Simulation summary

[GFN1-xTB (tight binding)] SiSn (P-6m2), at 1 GPa (remark: without LO-TO splitting): highest zone-center phonon frequency = 487 cm⁻¹
[r2SCAN meta-GGA] MgIr3 intermetallic (Imm2) (remark: without LO-TO splitting): highest zone-center phonon frequency = 340 cm⁻¹
[DFT (PBEsol)] tantalum cobalt silicide TaCoSi (F-43m) (remark: without LO-TO splitting): highest zone-center phonon frequency = 344 cm⁻¹
[DFT-LDA] lithium lead antimonide LiPbSb (F-43m) (remark: without LO-TO splitting): highest zone-center phonon frequency = 191 cm⁻¹
[PET-OMat-S (machine-learned potential)] Nb5VMo2 intermetallic (C2) (remark: without LO-TO splitting): highest zone-center phonon frequency = 240 cm⁻¹
[DFT (PBEsol)] delafossite CuAlO2 (R-3m), -2% biaxial strain in the (11-20) plane (remark: without LO-TO splitting): highest zone-center phonon frequency = 799 cm⁻¹ [experiment: unstrained CuAlO2 (delafossite, R-3m): highest zone-centre phonon = 767 cm⁻¹ (powder, Raman spectroscopy)]
[SevenNet-0 (machine-learned potential)] ordered ZnPbSe0.5S1.5 (Pm) (remark: without LO-TO splitting): highest zone-center phonon frequency = 279 cm⁻¹
[r2SCAN meta-GGA] ordered YSc0.5In0.5N2 (Cmmm), +2.4% biaxial strain in the (001) plane, other dimensions held (remark: without LO-TO splitting): highest zone-center phonon frequency = 595 cm⁻¹
[PET-MAD-S 1.6 (machine-learned potential)] HfTiZnGa intermetallic (I-4m2) (remark: without LO-TO splitting): highest zone-center phonon frequency = 260 cm⁻¹
[DFT (PBEsol)] Lu4CS2 (Cmmm) (remark: without LO-TO splitting): highest zone-center phonon frequency = 473 cm⁻¹
[rVV10] gold gallium telluride AuGaTe2 (P1), +1% biaxial strain in the (001) plane, other dimensions held (remark: without LO-TO splitting): highest zone-center phonon frequency = 216 cm⁻¹
[DFT (PBEsol)] zinc cobalt nitride Zn3CoN (P4/mmm) (remark: without LO-TO splitting): highest zone-center phonon frequency = 755 cm⁻¹
[optB88-vdW] KC2S2 (I4/mmm) (remark: without LO-TO splitting): highest zone-center phonon frequency = 1422 cm⁻¹
[HSE06 hybrid DFT] Zr3Si3N8 (R-3m) (remark: without LO-TO splitting): highest zone-center phonon frequency = 914 cm⁻¹
[HSE06 hybrid DFT] silver oxide Ag2O3 (Fdd2), -3% biaxial strain in the (100) plane (remark: without LO-TO splitting): highest zone-center phonon frequency = 634 cm⁻¹
[DFT (PBEsol)] platinum lead bismuth oxide PtPbBiO6 (P312), +2.4% biaxial strain in the (0001) plane (remark: without LO-TO splitting): highest zone-center phonon frequency = 548 cm⁻¹
[DFT (PBEsol)] ordered Mg0.25Cd0.25Hg0.5Se (I-42m), +1.6% uniaxial strain along [100], other dimensions held (remark: without LO-TO splitting): highest zone-center phonon frequency = 263 cm⁻¹
[r2SCAN meta-GGA] ordered Ga0.25Al0.75Sb (Amm2) (remark: without LO-TO splitting): highest zone-center phonon frequency = 338 cm⁻¹
[BEEF-vdW] Na2AgAsS4 (I-4) (remark: without LO-TO splitting): highest zone-center phonon frequency = 378 cm⁻¹
[rVV10] ScSbSeTe2 (C2/m) (remark: without LO-TO splitting): highest zone-center phonon frequency = 235 cm⁻¹
[HSE06 hybrid DFT] palladium boride Pd2B (Pnnm) (remark: without LO-TO splitting): highest zone-center phonon frequency = 573 cm⁻¹
[r2SCAN meta-GGA] La2HfO5 (Cmcm) (remark: without LO-TO splitting): highest zone-center phonon frequency = 668 cm⁻¹
[DFT (PBEsol)] zirconium tantalum molybdenum silicide ZrTa2MoSi2 (Cm) (remark: without LO-TO splitting): highest zone-center phonon frequency = 438 cm⁻¹
[DFT (PBEsol)] copper indium gallium oxide Cu3In2GaO6 (C2/m) (remark: without LO-TO splitting): highest zone-center phonon frequency = 673 cm⁻¹